Simulation summary

Calculations on orthorhombic InGa$_{2}$N$_{3}$ in Imm2, no. 44 (at 5 GPa) with PET-OMAD-S (machine-learned potential) yield a volume of 12.3 Å³ per atom. Calculations on rhombohedral IrPt$_{3}$Rh$_{4}$ in R$\bar{3}$m, no. 166 (at 1.5 GPa) with HSE03 yield a volume of 14.1 Å³ per atom. With PBEsol, we obtain for rhombohedral ScNaS$_{2}$ in R$\bar{3}$m, no. 166 a volume of 24.2 Å³ per atom. Calculations on davemaoite (CaSiO$_{3}$) in Pm$\bar{3}$m, no. 221 with rigid-ion Morse (force field) yield a volume of 9.7 Å³ per atom. Experiment gives CaSiO3 (P-1) a volume of 13.23 Å³/atom (diffraction). Calculations on orthorhombic CaAg$_{2}$ in Imma, no. 74 (-1.5% biaxial strain in the (010) plane) with r2SCAN yield a volume of 22.6 Å³ per atom. When unstrained CaAg2 (Imma) is measured, the volume is 23.05 Å³/atom (diffraction). Calculations on tetragonal InAlTe$_{2}$ in I4/mcm, no. 140 with HSE06 yield a volume of 30.9 Å³ per atom. With rev-vdW-DF2, we obtain for PtSSe in P3m1 a volume of 19.9 Å³ per atom. With HSE06, we obtain for NiAs-type PtSn in P6$_{3}$/mmc, no. 194 (+0.8% biaxial strain in the (11-20) plane) a volume of 20.3 Å³ per atom. Experimentally, unstrained PtSn (P63/mmc) has a volume of 19.91 Å³/atom (diffraction). With TM, we obtain for orthorhombic Pb$_{2}$Sb$_{2}$O$_{7}$ in Imma, no. 74 a volume of 14.0 Å³ per atom. Experimentally, Pb2Sb2O7 (Fd-3m) has a volume of 12.78 Å³/atom (diffraction). Calculations on Ga2AlSbTe3 in Cm with r2SCAN yield a volume of 31.4 Å³ per atom. With r2SCAN, we obtain for ScInZnSe3 in Cmcm a volume of 24.8 Å³ per atom. With rVV10, we obtain for monoclinic YAlCl$_{6}$ in C2, no. 5 a volume of 26.0 Å³ per atom. Calculations on trigonal TaSi$_{2}$C$_{3}$ in P3m1, no. 156 (-1% uniaxial strain along [0001]) with MACE-MPA-0 (machine-learned potential) yield a volume of 11.8 Å³ per atom. Calculations on monoclinic Cs$_{2}$Ti$_{2}$O$_{5}$ in C2/m, no. 12 with PBEsol yield a volume of 17.6 Å³ per atom. With r2SCAN+rVV10, we obtain for PtTeClF in P-1 a volume of 20.9 Å³ per atom. Calculations on hexagonal ScHf$_{5}$ in P$\bar{6}$2m, no. 189 with HSE06 yield a volume of 23.0 Å³ per atom. With r2SCAN, we obtain for CuCNTe in R3m a volume of 23.3 Å³ per atom. With r2SCAN+rVV10, we obtain for rhombohedral SrNiF$_{6}$ in R$\bar{3}$m, no. 166 a volume of 11.8 Å³ per atom. Experimentally, SrNiF6 (R-3m) has a volume of 12.02 Å³/atom (diffraction). Calculations on fluorite-type SrCl$_{2}$ in Fm$\bar{3}$m, no. 225 with PET-OMat-S (machine-learned potential) yield a volume of 29.1 Å³ per atom. In experiments on it, the volume is 28.23 Å³/atom (diffraction). With HSE06, we obtain for trigonal Cs$_{2}$InScS$_{4}$ in P$\bar{3}$m1, no. 164 a volume of 26.3 Å³ per atom. With PBEsol, we obtain for orthorhombic Sn$_{3}$Si$_{2}$ in Imm2, no. 44 (+1% uniaxial strain along [010]) a volume of 28.4 Å³ per atom. Calculations on orthorhombic WPd$_{2}$ in Immm, no. 71 (+2% biaxial strain in the (001) plane) with r2SCAN yield a volume of 15.2 Å³ per atom. Calculations on antiperovskite Ca$_{3}$SnO in Pm$\bar{3}$m, no. 221 (-0.75% biaxial strain in the (111) plane) with r2SCAN yield a volume of 22.1 Å³ per atom. When unstrained Ca3SnO (Pm-3m) is measured, the volume is 22.59 Å³/atom (diffraction). Calculations on orthorhombic HgCdZn$_{2}$Se$_{4}$ in Pmm2, no. 25 with r2SCAN yield a volume of 25.8 Å³ per atom.